DFT results

Co2AlGe2 (P-3m1) / SevenNet-l3i5 (machine-learned potential) (remark: without LO-TO splitting) / highest zone-center phonon frequency: 282 cm⁻¹
rhombohedral RbIBr$_2$ (R-3m), in the unit cell of KIBr$_2$ / DD-RSH-CAM / theoretical band gap: 4.6 eV
Sc2SiGeO7 (Cm), -1.5% biaxial strain in the (001) plane / DFT-PBEsol / lowest optical phonon at the zone centre (negative if imaginary): 120.1 cm⁻¹ / mean electronic relative permittivity: 3.740 / long-wavelength refractive index (mean over directions): 1.934
alpha′-Ag3In (Pm-3m), +2.25% shear strain between [001] and [110] / r²SCAN-L / density of states within about 0.2 eV of the Fermi level: 0.310 states/eV per atom / mean Fermi velocity: 11.96 10⁵ m/s / shear stress: 0.333 GPa
monoclinic CoGe$_2$ (C2/m) / DFT-r2SCAN / volume: 14 Å³ per atom
trigonal Hg$_2$Zn$_4$SeTe$_5$ (P3m1) / SOGGA / volume: 29 Å³ per atom
MgZnSSe (Pmm2), +2% biaxial strain in the (001) plane / CHGNet 0.3.0 (machine-learned potential) / volume: 24 Å³ per atom
trigonal Ba$_3$FeBi$_2$O$_9$ (P-3m1) / DFT-PBEsol / transverse speed of sound in a polycrystal: 2.840 km/s / elastic Debye temperature: 384.7 K
rhombohedral KGeBi (R3m) / SG4 / formation energy: -0.1 eV per atom
Hf2S2SeTe (P3m1), on the lattice of Ti2S2SeTe / DFT-HSE06 / density of states within about 0.2 eV of the Fermi level: 0.207 states/eV per atom
rhombohedral PbZnSe$_2$ (R3m) / DFT (LDA) / bulk modulus: 48 GPa
tetragonal Nb$_2$Pt (I4/mcm) / PET-OMat-S (machine-learned potential) (remark: without LO-TO splitting) / highest zone-center phonon frequency: 254 cm⁻¹
KO2F2 (C2/m) / DFT-PBEsol / density: 2.101 g/cm³ / mean distance to the nearest neighbour: 1.782 Å / lattice constant a: 6.151 Å / lattice constant b: 4.181 Å / lattice constant c: 6.728 Å / β of the conventional cell: 94.57 °
tetragonal ordered Hg$_{0.75}$Zn$_{0.25}$Se (I-42m) / Stillinger-Weber (force field) / volume: 27 Å³ per atom
tetragonal ordered Cd$_{0.25}$Zn$_{0.75}$Te (P-4m2), -0.8% (001) biaxial strain / DFT-PBEsol (remark: doubtful) / static dielectric constant: 12
zinc-blende GaAs (F-43m) / N12-SX / volume: 23 Å³ per atom [measured: volume 22.59 Å³/atom (diffraction)]